DFT results

formula & space group & case & experimental value & functional & V/N [Å3/atom] \\
\hline
ScAgI$_{4}$ & #10 & - & - & r²SCAN+rVV10 & 35 \\
Ge$_{2}$HfTiO$_{6}$ & #38 & - & - & r2SCAN & 13 \\
cubic HgF$_{2}$ & - & external pressure of 2.5 GPa & HgF2 (Fm-3m) at ambient pressure: volume = 14.17 Å³/atom (diffraction) & PBE+D3(BJ) & 14 \\
Ag$_{2}$Cu$_{3}$InSn$_{2}$ & #6 & ε$_{biax}$ = -1% in the (100) plane & - & PBE & 18 \\
GaIn3O6 & Pm & +2% uniaxial strain along [100] & - & PET-OMat-S (machine-learned potential) & 13 \\
ScSbO4 & I41/amd & - & - & PBEsol & 13 \\
L12 AgPt$_{3}$ & - & ε_[001] = -1.5%, uniaxial & unstrained AgPt3 (Pm-3m): volume = 14.83 Å³/atom (diffraction) & PBE & 16 \\
cubic perovskite BaTiO$_{3}$ & - & - & volume = 12.86 Å³/atom (diffraction) & PBEsol & 13 \\
Sc2Sn2O7 & Fd-3m & at 3 GPa & - & rigid-ion Morse (force field) & 12 \\
Hf$_{3}$CoNiSi$_{3}$ & #38 & ε$_{biax}$ = -1.6% in the (001) plane & - & PBE & 15 \\
CuZnH$_{3}$ & #221 & external pressure of 12 GPa & - & PBEsol & 7 \\
L10 CoNi & - & external pressure of 10 GPa & - & r2SCAN & 10 \\